Formula	Space group	expt.	Theory	Volume [Å³/atom]
NbSeCl	P6₃mc	-	r2SCAN+rVV10	21.0
CoFeReO6	P42nm	-	r2SCAN+U	10.7
TiNiBe₂	R-3m	-	r2SCAN meta-GGA	10.8
WNiB	Pnma	-	DFT (PBE)	10.4
Cs2O	P4/nmm	Cs2O (R-3m): volume 33.10 Å³/atom (diffraction)	DFT (PBE)	32.8
YNi₄Hg	F-43m	-	r2SCAN meta-GGA	14.2
FeMoO4Br	P4/nmm	-	r2SCAN+U	18.4
Rb3BiCl6	Fm-3m	-	r2SCAN+rVV10	37.2
Ta₅Ge₃C	P6₃/mcm	-	r2SCAN meta-GGA	15.1
thallium monoselenide (TlSe)	I4/mcm	volume 28.02 Å³/atom (diffraction)	HSE06+D3	26.9
Ga2O	P-3m1	-	r2SCANh	15.7
Fr2Rb2V3F10	C2/m	-	r2SCAN+U	18.4
Be₂SiON₂	P6₃mc	-	r2SCAN meta-GGA	7.9
MgFeIrS₄	Imma	-	r2SCAN meta-GGA	18.3
Pt2Xe3F14	P1	-	r2SCAN+D4	18.4
α-zirconium nitride iodide	Pmmn	-	r2SCAN+rVV10	24.2
Co₃Se₄O₁₀Cl₂	C2/m	-	r2SCAN+rVV10	14.4
ordered PtSe₀.₅S₀.₅	P-4m2	-	r2SCAN+rVV10	19.9
Ta3Al2	P4/mbm	-	r2SCAN meta-GGA	16.8
Mn₂PN₄	Fd-3m	-	r2SCAN meta-GGA	8.7
YbNi₂H₇	C2/m	-	r2SCAN meta-GGA	7.6
NaYTe₂	I4₁/amd	-	r2SCAN+rVV10	30.6
CaYbHf2O6	Pmn21	-	r2SCANh	12.7
K₂CuAuCl₆	P2₁/c	-	r2SCAN+rVV10	24.7
BaSr3Nb2Mo2O12	P222	-	r2SCAN meta-GGA	13.2
InTa₃O₉	C2	-	HSE06 hybrid DFT	12.1
Na₃Tl	Pm-3n	-	r2SCAN meta-GGA	29.6
Ra2BiI	Fd-3m	-	r2SCAN+rVV10	50.4
lithium phosphate monobasic (LiH₂PO₄)	P1	LiH2PO4 (Pna21): volume 10.29 Å³/atom (diffraction)	r2SCAN+D4	9.5
Cs2PtBr5	P4/mmm	-	r2SCAN+rVV10	36.6
SrIn2AsP	P-3m1	-	r2SCAN+rVV10	27.1
CsTl₂ScCl₆	F-43m	-	r2SCAN+rVV10	32.2